Computed values

sillenite-type Bi12SiO20; r²SCAN+D3; C33: 139 GPa; C44: 26.4 GPa; C66: 26.4 GPa; vs experiment: C44 24.7 GPa (cubic, single crystal, 298 K)
Ti2InC (space group P63/mmc); revPBE+D3; C33: 286 GPa; C44: 104 GPa; C66: 122 GPa
NaBrO3 (space group P213); LDA; C33: 77.7 GPa; C44: 20.4 GPa; C66: 20.4 GPa; vs experiment: C44 15 GPa (cubic, single crystal, 298 K)
monazite LaPO4; r²SCANh; C33: 188 GPa; C44: 48.1 GPa; C66: 48.4 GPa
rhombohedral B4C; r²SCAN+D4; C33: 554 GPa; C44: 156 GPa; C66: 206 GPa
δ3-MoN; revTPSS; C33: 766 GPa; C44: 282 GPa; C66: 183 GPa
gamma-CuBr (space group F-43m); vdW-DF-cx; C33: 58.6 GPa; C44: 16.2 GPa; C66: 16.2 GPa; vs experiment: C44 14.7 GPa
antifluorite Be2C; vdW-DF2; C33: 561 GPa; C44: 184 GPa; C66: 184 GPa
tetragonal CsPb2Br5; optB86b-vdW; C33: 19.9 GPa; C44: 11.0 GPa; C66: 17.7 GPa
CaMgSiO4 olivine; optB88-vdW; C33: 223 GPa; C44: 61.0 GPa; C66: 50.0 GPa
PdCrO2 (space group R-3m); PBE+D3; C33: 512 GPa; C44: 48.3 GPa; C66: 61.1 GPa
awaruite (FeNi3); MS2; C33: 297 GPa; C44: 143 GPa; C66: 143 GPa; vs experiment: C44 123 GPa (rectangular parallelepiped resonance)